Simulation summary

When Cs3AuGe4 [Pmmn] is calculated with DFT (r2SCAN), the shear modulus is 9 GPa and the Young's modulus is 24 GPa.

When Bi2TiO5 [Cmc21] is calculated with DD-RSH-CAM with spin-orbit coupling, the calculated excess of the least direct gap over the band gap by DD-RSH-CAM is 0.02 eV.

As measured, As2SiZn (I-42d) has a density of 4.715 g/cm³ (chalcopyrite, X-ray). We ran DFT (r2SCAN) on chalcopyrite As2SiZn [I-42d] and found that its density is 4.71 g/cm³, its energy above competing phases is -106 meV/atom and its cohesive energy is 3.25 eV/atom.

We ran DFT (r2SCAN) on NbO5P [Cc] and found that its formation energy is -2.68 eV per atom.

When Ca2O3Sr [P-3m1] is calculated with a fit to the RPA's screening (on r2SCAN's bands), the inverse range of the screening is 1.42 Å⁻¹.

We ran an optimally tuned hybrid (PBE-based) on CdHgMg2Te4 [I-42m] and found that its tuned share of exact exchange at short range is 38.4 % and its spread of the Wannier function that it's tuned on is 3.09 Å².

When the NZr4 (221) surface [Cmce] is calculated with r2SCAN+rVV10, the surface energy is 2.09 J/m².

When GeHgS [Pmmn] is calculated with r2SCAN+rVV10, the transmittance of daylight through a film 10 nm thick is 15 %, the plasmonic quality −ε1/ε2 at 633 nm is 0.00, the reflectance at 633 nm is 51 %, the contrast of the reflectance between polarisations at 633 nm is 10 points and the redness a* less yellowness b* is 0.4.

In experiments on Mg13Ir3 (R-3c), the volume is 19.68 Å³/atom (diffraction). We ran DFT (r2SCAN) on Mg13Ir3 [R-3c] and found that its volume is 19.4 Å³ per atom.

When Ti4CoBi2 [I4/mcm] is calculated with DFT (r2SCAN), the chroma C* is 4, the lightness L* is 75.9, the redness a* is 3, the yellowness b* is -1, the least plasma energy over polarisations is 0.52 eV and the ratio of the second-greatest to the greatest of the three principal plasma energies is 0.30.

We ran DFT (r2SCAN) on the AsSc5Te5 (010) surface [C2/m] and found that its work function is 3.82 eV.

We ran r2SCAN+rVV10 on inverse perovskite InNTi3 and found that its shear modulus is 66 GPa and its Young's modulus is 174 GPa.

We ran DFT (r2SCAN) on N2OSi2 [Cmc21] and found that its electronic permittivity is 3.19, its lowest optical vibration at Γ is 185 cm⁻¹ and its highest vibration at Γ, with the longitudinal shift is 1228 cm⁻¹.

When Co2Ge [Pnma] is calculated with DFT (r2SCAN), the mean ε2 of the transitions between bands from 800 to 2500 nm is 43.0, the mean absorption of a small sphere in water from 700 to 1350 nm is 4.76 μm² per μm³ and the mean absorption of a small sphere in water from 400 to 700 nm is 17.2 μm² per μm³.

When the Cu5La5Ni2 (10-2) surface [C2/m] (no spin) is calculated with DFT (r2SCAN), the work function is 2.91 eV.

We ran DFT (r2SCAN) on LaRu2C2 [I4/mmm] and found that its formation energy is -0.07 eV per atom.

When BaHfN2 [P4/nmm] is calculated with a model fitted to full electron-phonon transport (PBEsol, on bands fitted to HSE06's, with spin-orbit coupling), the best power factor with holes, as a mean over directions, by a model fitted to full matrix elements is 6.6 μW/(cm K²).

We ran r2SCAN+rVV10 on LiRbSe [P4/nmm] and found that its density is 3.65 g/cm³, its energy above competing phases is -52 meV/atom and its cohesive energy is 3.11 eV/atom.

When PbZrO4 [I41/a] is calculated with G0W0 with spin-orbit coupling, the calculated band gap is 3.09 eV.

We ran DFT-LDA on CoHf2N2 [I4/mmm] (compare: mixture) and found that its calculated band gap in LDA is 0.00 eV.

When AsFeTi [P-62m] is calculated with r2SCAN, from the Fermi surface, the mean plasma frequency is 1.71 eV.

When MnO6SrTe [P312] is calculated with r2SCAN+U, the density is 5.01 g/cm³ and the energy above competing phases is -72 meV/atom.

We ran Boltzmann equation in r2SCAN, with Al's mass set to 114.8 on La3AlO6 [Cmc21] (temperature: 300, mass of: Al, mass: 114.8) and found that its share of the lattice thermal conductivity that is tunnelling between modes at 300 K by the Boltzmann equation in r2SCAN, with one element's mass changed is 12.95 %, its share of the heat-carrying phonons' scattering that is by four-phonon collisions at 300 K by the Boltzmann equation in r2SCAN, with one element's mass changed is 6.9 %, its free path beyond which half of the heat is carried at 300 K by the Boltzmann equation in r2SCAN, with one element's mass changed is 33.6 nm, its lattice thermal conductivity along a at 300 K by the Boltzmann equation in r2SCAN, with one element's mass changed is 2.76 W/(m K), its lattice thermal conductivity along b at 300 K by the Boltzmann equation in r2SCAN, with one element's mass changed is 2.18 W/(m K) and its lattice thermal conductivity along c at 300 K by the Boltzmann equation in r2SCAN, with one element's mass changed is 3.45 W/(m K).

We ran DFT (r2SCAN) on the In3La (211) surface [Pm-3m] and found that its surface energy is 0.67 J/m².